DFT results

We ran vdW-DF3-opt1 on Na2LiSb (P63/mmc) and found that its volume is 25.2 Å³ per atom.
We ran r²SCAN+D4 on Sr2SeI2 (P-3m1) and found that its volume is 39.4 Å³ per atom.
When Mg3STe2 (P-3m1) is calculated with PET-OMAD-S (machine-learned potential), the volume is 22.8 Å³ per atom.
When SnSe2 (P-3m1) is measured, the volume is 25.73 Å³/atom (diffraction). We ran r²SCAN+D3(BJ) on 1T-tin diselenide and found that its volume is 26.3 Å³ per atom.
We ran TPSSh on RbTlS2 (P-6m2) and found that its volume is 33.3 Å³ per atom.
We ran PET-OMat-S (machine-learned potential) on Ga2AlP2Sb (I-4m2) (at 3 GPa) and found that its volume is 22.7 Å³ per atom.
As measured, unstrained NbRh (P4/mmm) has a volume of 15.38 Å³/atom (diffraction). When NbRh (P4/mmm) (-0.8% biaxial strain in the (100) plane) is calculated with HSE06, the volume is 15.2 Å³ per atom.
We ran PET-MAD-S 1.6 (machine-learned potential) on CdInPSe (R3m) and found that its volume is 27.1 Å³ per atom.
When TiNbVW (F-43m) (-1.5% biaxial strain in the (001) plane) is calculated with r²SCAN+rVV10, the volume is 15.6 Å³ per atom.
When CaAu2Si (R-3m) is calculated with BEEF-vdW, the volume is 22.0 Å³ per atom.
When gallium(III) telluride (R-3m) is calculated with LDA, the volume is 25.5 Å³ per atom.
We ran HSE06+D3(BJ) on ordered Zr0.5Ti0.5Te2 (C2/m) (+2.4% uniaxial strain along [100]) and found that its volume is 26.6 Å³ per atom.
When Pb2Sn2S3Se (R-3m) is calculated with r²SCAN, the volume is 26.3 Å³ per atom.
When AgCuAl6 (Cmmm) is calculated with PBEsol, the volume is 15.5 Å³ per atom.
When V2Mn3Al (Cmmm) (+0.8% uniaxial strain along [100]) is calculated with PET-OMat-S (machine-learned potential), the volume is 12.3 Å³ per atom.
In experiments on OsO2 (P42/mnm), the volume is 10.75 Å³/atom (diffraction). When pyrite-type osmium dioxide is calculated with SCAN, the volume is 9.7 Å³ per atom.
We ran r²SCAN+rVV10 on FrKBr2 (R-3m) and found that its volume is 41.8 Å³ per atom.
We ran HSE06 on MgHg4STe4 (Imm2) (-2% uniaxial strain along [001]) and found that its volume is 32.5 Å³ per atom.
When TiIrRhIn (I-4m2) is calculated with r²SCAN-L, the volume is 15.8 Å³ per atom.
When CsN3 (P4/mmm) is calculated with PBEsol, the volume is 22.0 Å³ per atom.
When unstrained CdS (P63mc) is measured, the volume is 25.12 Å³/atom (diffraction). When wurtzite cadmium sulfide (P63mc) (-1% uniaxial strain along [11-20]) is calculated with r²SCAN, the volume is 25.4 Å³ per atom.
We ran r²SCAN on InAl3N3As (R3m) and found that its volume is 14.3 Å³ per atom.
As measured, TeO2 (P41212) has a volume of 14.70 Å³/atom (diffraction). We ran SevenNet-l3i5 (machine-learned potential) on α-tellurium dioxide (P41212) and found that its volume is 15.7 Å³ per atom.
We ran PBEsol on ZrNiCuAl (P63mc) and found that its volume is 14.6 Å³ per atom.